{"formula": "Ag4Ni5", "sg": "I4/mmm", "xc": "EAM (force field)", "shear modulus (VRH average) [GPa]": 31.88, "E_Hill [GPa]": 86.81, "elastic stiffness constant C11 [GPa]": 117.9, "elastic stiffness constant C12 [GPa]": 88.87, "elastic stiffness constant C13 [GPa]": 101.2, "elastic stiffness constant C33 [GPa]": 130.7}
{"formula": "Mg2VO3", "sg": "C2/m, #12", "xc": "PET-OMat-S (machine-learned potential)", "remark": "doubtful: the cell is unstable against strain in DFT", "shear modulus (VRH average) [GPa]": 99.16, "E_Hill [GPa]": 243.1, "Poisson's ratio νH in the Hill approximation": 0.226, "polycrystalline longitudinal sound velocity [km s⁻¹]": 8.322, "vt (polycrystal) [km s⁻¹]": 4.953, "elastic Debye temperature θD [K]": 755.2}
{"formula": "Ag2CuAl3", "sg": "P4/mmm", "case": "on the lattice of Rh2CuAl3", "xc": "SevenNet-l3i5 (machine-learned potential)", "shear modulus (VRH average) [GPa]": 27.29, "E_Hill [GPa]": 77.98, "elastic stiffness constant C11 [GPa]": 182.7, "elastic stiffness constant C12 [GPa]": 175.7, "elastic stiffness constant C13 [GPa]": 182.3, "elastic stiffness constant C33 [GPa]": 224.1}
{"formula": "Zr2TiAg3", "sg": "P4/mmm, #123", "xc": "SevenNet-l3i5 (machine-learned potential)", "shear modulus (VRH average) [GPa]": 34.51, "E_Hill [GPa]": 93.76, "elastic stiffness constant C11 [GPa]": 145.2, "elastic stiffness constant C12 [GPa]": 68.78, "elastic stiffness constant C13 [GPa]": 108.8, "elastic stiffness constant C33 [GPa]": 162.2}
{"formula": "AuAlGeSe4", "sg": "I-4, #82", "case": "fixed AuAlSiSe4 cell", "xc": "DFT (r2SCAN)", "shear modulus (VRH average) [GPa]": 20.87, "E_Hill [GPa]": 54.51, "elastic stiffness constant C11 [GPa]": 64.68, "elastic stiffness constant C12 [GPa]": 33.33, "elastic stiffness constant C13 [GPa]": 39.90}
{"formula": "CuIn2BiSe2", "sg": "I-4m2, #119", "xc": "MACE-MPA-0 (machine-learned potential)", "shear modulus (VRH average) [GPa]": 14.61, "E_Hill [GPa]": 39.58, "elastic stiffness constant C11 [GPa]": 67.02, "elastic stiffness constant C12 [GPa]": 31.81, "elastic stiffness constant C13 [GPa]": 39.49, "elastic stiffness constant C33 [GPa]": 54.16}
{"formula": "Co2Ti3O8", "sg": "C2/m, #12", "xc": "SevenNet-l3i5 (machine-learned potential)", "shear modulus (VRH average) [GPa]": 42.83, "E_Hill [GPa]": 116.0, "Poisson's ratio νH in the Hill approximation": 0.354, "polycrystalline longitudinal sound velocity [km s⁻¹]": 6.566, "vt (polycrystal) [km s⁻¹]": 3.123, "elastic Debye temperature θD [K]": 465.7}
{"formula": "VPd3", "sg": "P63/mmc, #194", "xc": "MEAM (force field)", "shear modulus (VRH average) [GPa]": 64.05, "E_Hill [GPa]": 175.2, "elastic stiffness constant C11 [GPa]": 320.0, "elastic stiffness constant C12 [GPa]": 188.1, "elastic stiffness constant C13 [GPa]": 156.6, "elastic stiffness constant C33 [GPa]": 340.9, "experiment": "VPd3 (I4/mmm): shear modulus 75.5 GPa (ultrasonic sound velocities at 10 MHz)"}